[rSCAN] Al3GaP4 (space group #215): mean atomic volume = 20.4 A^3/atom
[GGA-PBEsol] bcc In: mean atomic volume = 25.4 A^3/atom; vs experiment: In (I4/mmm): volume 26.02 Å³/atom (diffraction)
[PBE+U] NaMgFeF6 (space group #163): lattice parameter a = 5.300 Å, c-axis lattice parameter = 8.963 Å
[GGA-PBEsol] orthorhombic YAlO3, +2% [001] uniaxial strain (remark: doubtful): me* = 1.39 mₑ